DFT results

[r2SCAN] CuBiS2 [No. 122]: mass density = 5.778 g cm⁻³, mean nearest-neighbour (NN) spacing = 2.417 angstrom, unit cell dimension a = 5.856 angstrom, Bi-site bond length averaged over the 4 nearest neighbours = 2.733 angstrom [lab value: CuBiS2 (emplectite, Pnma): density = 6.38 g/cm³ (298 K, specific gravity)]
[PBEsol+DMFT] Co2Fe5Ni5 [C2/m]: long-time d-shell moment in the paramagnet (maximum over sites) = 2.241 μB, highest instantaneous on-site magnetic moment of the d electrons = 2.588 μB
[WC] ordered Sn0.5Si0.5O2 [No. 65]: mean atomic volume = 10.0 Å³/atom
[LDA] C6H28N6S6Si2 [No. 2] (remark: doubtful: the cell isn't fully relaxed): E_form = -0.54 eV atom⁻¹
[HSE06] Hg2Zn5O7 [No. 119]: electron effective mass m* = 0.17 m_0
[r2SCAN] AgAuIn4 [No. 51]: mass density = 9.177 g cm⁻³, mean nearest-neighbour (NN) spacing = 2.843 angstrom
[HSE06] Zr3Sn [No. 194]: mean atomic volume = 22.2 Å³/atom [lab value: Zr3Sn (Pm-3n): volume = 22.31 Å³/atom (diffraction)]
[PBEsol] CrB-type molybdenum monoboride, +0.8% uniaxial strain along [010]: E_strain = 0.799 meV/atom, applied uniaxial stress (σ > 0 for tension) = 3.260 GPa
[PBEsol] Ca2HgO2I2 [No. 12]: mean atomic volume = 23.3 Å³/atom
[r2SCAN] SrCu2O3 [No. 59]: electronic density of states near the Fermi level (within about 0.4 eV) = 0.297 states/eV per atom
[MACE-MPA-0 (machine-learned potential)] Rh3NiGa2 [No. 164]: mean atomic volume = 13.5 Å³/atom
[LDA] Ca2Sn4Se3S3 [No. 10] (remark: doubtful: the gap is so narrow that the bands may be inverted): directionally averaged hole effective mass (harmonic mean) = 0.146 m_0
[rVV10] C10H10Br4N2Zn [No. 14]: mean atomic volume = 13.6 Å³/atom
[SevenNet-l3i5 (machine-learned potential)] Ta5W4Al [No. 123]: K0 = 245 GPa
[PBEsol] SnHg2Mg3Se6 [No. 5]: E_form = -0.70 eV atom⁻¹
[r2SCAN] CaGdSeS [No. 99] (remark: not the ground state): E_form = -2.23 eV atom⁻¹
[r2SCAN] Pb2Pt2SSe3 [No. 99]: E_form = -0.33 eV atom⁻¹
[HSE06] La8As4Sb3P [No. 139], +4.5% uniaxial strain along [001]: calculated band-gap energy = 0.00 eV
[vdW-DF3-opt2] HfZr4In [No. 65]: E_form = -0.14 eV atom⁻¹
[rev-vdW-DF2] Sr2Ag2SeTeF2 [No. 35]: calculated band-gap energy = 0.99 eV
[PET-OMat-S (machine-learned potential)] Mg2AgGaTe3Se [Cm], Cm order with 50% unlike pairs: mean atomic volume = 31.4 Å³/atom
[PBEsol] Ti2W3Ni [No. 5]: E_form = 0.14 eV atom⁻¹
[r2SCAN+D3(BJ)] ZrTaVMoS8 [Pmm2]: E_form = -1.23 eV atom⁻¹
[HSE06] Rb2SnH5F [No. 107], +2.25% uniaxial strain along [100]: calculated band-gap energy = 2.98 eV
[HSE06+D3(BJ)] TaW3S7Te [No. 156]: electronic density of states near the Fermi level (within about 0.4 eV) = 0.157 states/eV per atom
[PBEsol] Mg2GaBiO6 [No. 146]: lowest ω_opt(Γ) (< 0 if imaginary) = 174.3 cm^-1, one-third of the trace of the high-frequency dielectric tensor = 5.234, orientationally averaged refractive index in the long-wavelength limit = 2.288
[r2SCAN] SrCaNi4F12 [No. 12], +2% biaxial strain in the (001) plane: net spin moment = 0.44 μB/atom
[PBEsol+DMFT] RbCoS2 [No. 166]: long-time d-shell moment in the paramagnet (maximum over sites) = 0.000 μB, highest instantaneous on-site magnetic moment of the d electrons = 1.275 μB
[SCAN] PtMn [No. 123] (remark: doubtful: the run may have ended in a false, metastable or unconverged electronic or spin state): mean atomic volume = 14.3 Å³/atom [lab value: volume = 14.66 Å³/atom (diffraction)]
[r2SCAN+D4] C14N2H6SeS [P1]: E_form = 0.04 eV atom⁻¹
[TASK] PbMgSeTe [P4mm]: directionally averaged hole effective mass (harmonic mean) = 0.176 m_0
[rVV10] monoclinic tetrathiafulvalene (C6H4S4), at 2 GPa: calculated minimum vertical band gap = 1.030 eV